First-principles data

SevenNet-l3i5 (machine-learned potential) run on BaSrNi4Zn6 (Amm2, no. 38) finished: bulk modulus = 75 GPa
DFT-HSE06 run on thortveitite-type YDS, Sc_Y defect, 25% Sc-doped finished: theoretical widest gap near the Fermi level = 6.678 eV, theoretical gap between filled and empty levels = 6.678 eV
r2SCAN+SOC run on rock-salt ScSe (Fm-3m), Na substituting for Sc, 1 in 16 finished: density of states within about 0.4 eV of the Fermi level = 0.571 states/eV per atom
DFT-r2SCAN run on Zn5S4Te (I-4, no. 82) finished: volume = 21.1 Å³ per atom
DFT-PBEsol run on Co3NiAl4 (P4/mmm, no. 123), Cu_Co defect (site 2 of 2), 1 in every 12 substituted finished: lattice constant a = 2.821 Å, lattice constant c = 11.54 Å, mean distance from the doped site to its 8 nearest neighbours = 2.490 Å, change in volume per atom = 0.802 %
DFT-HSE06 run on Ba2Sr2S3O (I4/mmm, no. 139) finished: theoretical band gap = 3.16 eV
HSE12s run on CsH2N(110) surface (P21/m, no. 11), t_film = 9.6 Å finished: ionization potential = 3.69 eV
DFT-PBEsol run on UAsS (I4/mmm), (100) surface, 3.8 Å film finished: surface energy = 1.11 J/m²
DFT-PBEsol run on Cu4In3Sn (Pmm2, no. 25), V_Sn^{0} defect, 32-atom cell, μi = μi(pure element) finished: formation energy = 1.58 eV
r2SCAN+D3(BJ) run on Ta3V2C5 (R-3m, no. 166), v_Ta^{0} defect (site 1 of 2), 40-atom cell, μi = μi(pure element) finished: formation energy = 4.23 eV
DFT-r2SCAN run on In3PSb2 (P-3m1, no. 164), S_P defect, 1 in every 4 substituted finished: lattice constant a = 4.097 Å, lattice constant c = 10.63 Å, mean distance from the doped site to its 6 nearest neighbours = 2.859 Å, change in volume per atom = 0.451 %
DFT-HSE06 run on Mg2Sc2Ag3 (R-3m), (10-11) surface, 8.1 Å film finished: theoretical band gap = 0.00 eV
DFT-r2SCAN run on Sn2Si6C7Ge (R3m, no. 160), Ge_C^{0} defect (site 7 of 7), 48-atom cell, μi = μi(pure element) finished: formation energy = 1.66 eV
DFT-r2SCAN run on YIrZn (Cmcm), neutral Zn-on-Ir antisite, 36-atom cell finished: density of states within about 0.4 eV of the Fermi level = 0.454 states/eV per atom
DFT-HSE06 run on LaTlSSe (R3m), (11-20) surface, 6.4 Å film finished: mean distance to the nearest neighbour = 2.808 Å, distance between the film's outermost nuclei = 4.499 Å, shortest distance between two atoms = 2.661 Å
DFT-PBEsol run on K2CdSnS4(100) surface (I-4, no. 82), t_film = 7.2 Å finished: surface energy = 0.23 J/m²
DFT-r2SCAN run on AuNiBi2 (P-3m1, no. 164), Au_Ni^{0} defect, 36-site supercell (remark: doubtful) finished: density of states within about 0.4 eV of the Fermi level = 0.449 states/eV per atom
TM run on BiGaTeO6(11-20) surface (P312, no. 149), t_film = 7.8 Å finished: theoretical band gap = 2.31 eV [measured: bulk BiGaTeO6 (P312): band gap 3.49 eV (298 K, UV-vis diffuse reflectance)]
MACE-MPA-0 (machine-learned potential) run on NbVSb4 (Cm, no. 8) finished: bulk modulus = 92 GPa
vdW-DF-cx run on chalcopyrite-type CuPN2, vanadium atom occupying a P lattice site, 1 in every 10 substituted (remark: doubtful: it includes the strain energy of another functional's geometry) finished: substitution energy = -1.05 eV
DFT-r2SCAN run on Ti5Ge3 (P63/mcm, no. 193), La_Ti defect (15-fold site), 1 in every 20 substituted finished: lattice constant a = 7.598 Å, lattice constant c = 5.269 Å, mean distance from the doped site to its 15 nearest neighbours = 3.174 Å, change in volume per atom = 3.559 %
DFT-r2SCAN run on PuCu2Si2(100) surface (I4/mmm, no. 139), t_film = 7.9 Å (remark: not the ground state; doubtful: the cell isn't fully relaxed) finished: surface energy = 1.72 J/m²
rev-vdW-DF2 run on La2PdGe2 (C2/m, no. 12), Ge_Pd^{0} defect, 30-site supercell finished: density of states within about 0.4 eV of the Fermi level = 0.616 states/eV per atom
DFT-HSE06 run on Mg3YCu3 (P63/m), (0001) surface, 4.4 Å film (remark: doubtful: it includes the strain energy of another functional's geometry) finished: surface energy = 1.02 J/m²